Calculated properties

GeN2OSi (Cc), +2% uniaxial strain along [010] by DFT (PBEsol) => average volume per atom 13.1 A^3/atom
FeNi3 (C2/m) by DFT (PBE) => average volume per atom 11.1 A^3/atom [expt.: FeNi3 (Pm-3m): volume = 11.14 Å³/atom (diffraction)]
AgInPb2 (P-6m2) by MACE-MPA-0 (machine-learned potential) => average volume per atom 29.5 A^3/atom
As3Cd4Rb (R-3m), +1% biaxial strain in the (0001) plane by PET-OMat-S (machine-learned potential) => average volume per atom 28.8 A^3/atom [expt.: unstrained As3Cd4Rb (R-3m): volume = 26.70 Å³/atom (200 K, diffraction)]
Al3B3N5P (Amm2) by DFT-LDA => average volume per atom 11.0 A^3/atom
PtNi2CuAl2 (P4mm) by DFT (PBE) => average volume per atom 12.7 A^3/atom
Ni2Y (Fd-3m) by DFT (PBE) => average volume per atom 15.5 A^3/atom [expt.: volume = 15.43 Å³/atom (diffraction)]
Ge3SiSn2 (P3m1), +1% biaxial strain in the (0001) plane by DFT (PBEsol) => average volume per atom 26.4 A^3/atom
CdSb2Zr (R3m) by DFT (PBEsol) => average volume per atom 26.4 A^3/atom
ordered In0.5Ga0.5As0.5Sb0.5 (Pmm2), -2.4% uniaxial strain along [100] by PET-OMAD-S (machine-learned potential) => average volume per atom 28.1 A^3/atom
ordered In0.5Ga0.5Sb0.5P0.5 (R3m) by r2SCAN meta-GGA => average volume per atom 27.4 A^3/atom
CSi (P3m1) by GFN1-xTB (tight binding) => average volume per atom 12.3 A^3/atom [expt.: CSi (R3m): volume = 10.34 Å³/atom (diffraction)]
CaGe4Ni4Zr (C2/m), +0.5% biaxial strain in the (100) plane by PET-OMat-S (machine-learned potential) => average volume per atom 15.8 A^3/atom
PtNi3GeSi3 (Pm) by DFT (PBEsol) => average volume per atom 12.9 A^3/atom
AsLa2O8Ta (Cm), -2% biaxial strain in the (001) plane by CHGNet 0.3.0 (machine-learned potential) => average volume per atom 13.0 A^3/atom
ordered ZnS0.5Se0.5 (Pmn21) by vdW-DF-cx => average volume per atom 21.7 A^3/atom
ordered CoNiGe0.5Si1.5 (Pm), -2% uniaxial strain along [001] by MACE-MPA-0 (machine-learned potential) => average volume per atom 12.2 A^3/atom
cubic perovskite F3KMg by PBEsol+D3(BJ) => average volume per atom 12.4 A^3/atom [expt.: volume = 12.70 Å³/atom (diffraction)]
CaO2Zn (R3m) by DFT (PBEsol) => average volume per atom 14.5 A^3/atom
Cd2HgS3 (Imm2) by Stillinger-Weber (force field) => average volume per atom 24.9 A^3/atom
Cl5K3Zn (I4/mcm) by PET-OMat-S (machine-learned potential) => average volume per atom 29.5 A^3/atom
AuCoSn2 (P3m1), +0.5% biaxial strain in the (0001) plane by DFT (PBEsol) => average volume per atom 19.1 A^3/atom
Ba2O6TaTi (P4/mmm) by r2SCAN meta-GGA => average volume per atom 13.3 A^3/atom
C5NbTa2V2 (Immm), -1.2% uniaxial strain along [010] by MACE-MPA-0 (machine-learned potential) => average volume per atom 10.4 A^3/atom
ordered Sn0.25Ge0.75 (R3m), -1% uniaxial strain along [11-20] by r2SCAN meta-GGA => average volume per atom 25.7 A^3/atom
wurtzite GaN (P63mc), -2% uniaxial strain along [1-100] by GFN1-xTB (tight binding) => average volume per atom 12.8 A^3/atom [expt.: unstrained GaN (P63mc): volume = 11.52 Å³/atom (diffraction)]
SiZr (Cmmm) by optB88-vdW => average volume per atom 18.6 A^3/atom [expt.: SiZr (Cmcm): volume = 17.49 Å³/atom (diffraction)]
CdIMgP (P3m1), +1% biaxial strain in the (0001) plane by PBE+D3(BJ) => average volume per atom 31.0 A^3/atom
C5Ta8 (R-3m) by DFT (PBE) => average volume per atom 13.2 A^3/atom
rutile WO2 (P42/mnm) by DFT (PBE) => average volume per atom 11.3 A^3/atom [expt.: WO2 (P21/c): volume = 11.09 Å³/atom (diffraction)]
IrO4Pt (P-3m1), +1.6% biaxial strain in the (0001) plane by r2SCAN+rVV10 => average volume per atom 11.6 A^3/atom
Al4BaPbTe8 (P422), +1.5% biaxial strain in the (001) plane by DFT (PBE) => average volume per atom 35.4 A^3/atom